HSE06 run on TlSe-type thallium indium selenide, structure from r2SCAN with the rVV10 vdW correction finished: theoretical Eg = 1.1 eV [lab value: band gap 1.12 eV (thermal gap from electrical transport)]
r2SCANh run on Li2In2SiSe6 (space group #9), structure from r2SCAN with the rVV10 vdW correction finished: theoretical Eg = 2.5 eV [lab value: band gap 2.54 eV (powder)]
HSE06, corrected for spin-orbit coupling run on gamma-bismuth tungsten oxide finished: theoretical Eg = 3.5 eV
revTPSS run on rutile nickelous fluoride finished: theoretical Eg = 1.9 eV [lab value: band gap 9.0 eV]
HSE06 run on lanthanum copper oxytelluride (space group #129), r2SCAN-optimized structure finished: theoretical Eg = 2.2 eV [lab value: band gap 2.4 eV (indirect)]
mTASK run on Hg7InS6Cl5 (space group P-1), on the r2SCAN+rVV10 structure finished: theoretical Eg = 2.8 eV [lab value: Hg7InS6Cl5 (triclinic): band gap 2.54 eV]
an optimally tuned hybrid with spin-orbit coupling run on tetragonal scheelite bismuth vanadium tetraoxide (space group #88), r2SCAN-optimized structure finished: theoretical Eg = 3.2 eV
PBE+U run on PbFeO(BO3) (space group #62) finished: theoretical Eg = 2.1 eV
evGW0 run on antifluorite dimagnesium silicide, r2SCAN-optimized structure finished: theoretical Eg = 0.8 eV [lab value: band gap 0.77 eV (antifluorite, 0 K)]
G0W0 from PBE run on Ga4SnSe7 (space group Pc), on the r2SCAN+rVV10 structure finished: theoretical Eg = 2.8 eV [lab value: band gap 2.55 eV (monoclinic, single crystal)]
HSE06 run on rutile CrO2 (space group P42/mnm) finished: theoretical Eg = 0.0 eV
BLYP run on magnesium chromite (space group #63) finished: theoretical Eg = 1.2 eV [lab value: MgCr2O4 (Fd-3m): band gap 3.47 eV (nanostructure, UV-vis absorbance)]